Computed values

Si$_{3}$GeAs$_{4}$SeO (P1) / LDA (remark: doubtful: it includes the strain energy of another functional's geometry) / enthalpy of formation -0.3 eV atom⁻¹
Pb$_{2}$SnSe$_{2}$Te (Immm) / PBE / enthalpy of formation -0.5 eV atom⁻¹
In$_{2}$SeS (P6$_{3}$mc) / PBE+D3(BJ) / enthalpy of formation -0.5 eV atom⁻¹
HfTiO$_{4}$ (R$\bar{3}$m) / r²SCAN (remark: doubtful: it includes the strain energy of another functional's geometry) / enthalpy of formation -3.4 eV atom⁻¹ [experiment: HfTiO4 (orthorhombic alpha-PbO2 type, disordered, Pbcn): formation enthalpy -2034 kJ/mol (powder, 298 K, oxide-melt solution calorimetry with tabulated oxide enthalpies)]
AlGaCdS$_{4}$, two-dimensional (2D) nanosheet / r²SCAN (remark: doubtful: it includes the strain energy of another functional's geometry) / enthalpy of formation -0.8 eV atom⁻¹
CuCrS$_{2}$ (R$\bar{3}$m) / MACE-MPA-0 (machine-learned potential) / enthalpy of formation -0.5 eV atom⁻¹
4H-SiC (P63mc) / r2SCAN+D3(BJ) / enthalpy of formation -0.4 eV atom⁻¹ [experiment: formation enthalpy -66.6 kJ/mol, or -0.345 eV/atom (4H)]
MnCr$_{2}$O$_{4}$ (I4$_{1}$md) / WC (remark: doubtful: it includes the strain energy of another functional's geometry) / enthalpy of formation -2.0 eV atom⁻¹
NbW$_{2}$Ge$_{6}$ (C222) / PBE (remark: doubtful: it includes the strain energy of another functional's geometry) / enthalpy of formation 0.0 eV atom⁻¹
MnFe$_{2}$Ni$_{9}$ (P4/mmm) / PET-OMat-S (machine-learned potential) / enthalpy of formation -0.1 eV atom⁻¹
Ta2Nb3C5 (P-6m2) / PBEsol / enthalpy of formation -0.2 eV atom⁻¹
Sn3SiC2 (P3m1) / r2SCAN+rVV10 / enthalpy of formation 0.5 eV atom⁻¹